{"formula": "NaLaTi2O6", "sg": "Fm-3m", "case": "at 1.5 GPa", "xc": "r2SCAN meta-GGA", "average volume per atom [Å3/atom]": 11.5}
{"formula": "Mg4Zn3O7", "sg": "R-3m", "case": "+2.4% biaxial strain in the (0001) plane", "xc": "r2SCAN meta-GGA", "average volume per atom [Å3/atom]": 9.8}
{"formula": "ordered LiTa0.5Nb0.5O3", "sg": "R3, no. 146", "xc": "PET-OMAD-S+D3(BJ) (machine-learned potential)", "average volume per atom [Å3/atom]": 10.2}
{"formula": "Mo2GaC MAX phase", "sg": "P63/mmc", "xc": "PET-OMat-S (machine-learned potential)", "average volume per atom [Å3/atom]": 13.5}
{"formula": "pyrite-type ruthenium(IV) sulfide", "sg": "Pa-3, no. 205", "xc": "PBE+D3(BJ)", "average volume per atom [Å3/atom]": 14.6, "measured": "volume = 14.72 Å³/atom (diffraction)"}
{"formula": "ordered Sr1.5Ca0.5MnO3", "sg": "Cm, no. 8", "xc": "PBE+U", "average volume per atom [Å3/atom]": 15.0}
{"formula": "tricesium antimonide", "sg": "Fm-3m, no. 225", "case": "at 2 GPa", "xc": "PET-OMAD-S+D3(BJ) (machine-learned potential)", "average volume per atom [Å3/atom]": 37.7}
{"formula": "fluorite-type cobalt disilicide", "sg": "Fm-3m, no. 225", "case": "at 12 GPa", "xc": "GFN1-xTB (tight binding)", "average volume per atom [Å3/atom]": 12.9, "measured": "CoSi2 (Fm-3m) at ambient pressure: volume = 12.87 Å³/atom (diffraction)"}
{"formula": "Ga3O4", "sg": "Fd-3m", "xc": "r2SCAN meta-GGA", "average volume per atom [Å3/atom]": 10.9}
{"formula": "NiAuSn6Bi2", "sg": "C2, no. 5", "case": "-0.75% biaxial strain in the (010) plane", "xc": "PET-OMat-S (machine-learned potential)", "average volume per atom [Å3/atom]": 25.8}
{"formula": "rock-salt germanium(II) selenide", "xc": "DFT (PBE)", "average volume per atom [Å3/atom]": 22.7, "measured": "GeSe (Pnma): volume = 22.57 Å³/atom (diffraction)"}
{"formula": "ordered Mg0.5Zn0.5Te", "sg": "Pmn21, no. 31", "xc": "DFT (PBE)", "average volume per atom [Å3/atom]": 31.9}
{"formula": "Li2CoTiO4", "sg": "P1, no. 1", "case": "Cm order", "xc": "DFT (PBE)", "average volume per atom [Å3/atom]": 9.0}
{"formula": "ZrNbN2", "sg": "P4/mmm", "xc": "rev-vdW-DF2", "average volume per atom [Å3/atom]": 11.3}
{"formula": "rutile nickelous fluoride", "sg": "P42/mnm, no. 136", "case": "-0.8% biaxial strain in the (001) plane", "xc": "PET-OMat-S (machine-learned potential)", "average volume per atom [Å3/atom]": 11.4, "measured": "unstrained NiF2 (P42/mnm): volume = 11.11 Å³/atom (diffraction)"}
{"formula": "NaTiNBr", "sg": "R3m", "case": "+3% biaxial strain in the (0001) plane", "xc": "AM05", "average volume per atom [Å3/atom]": 16.8}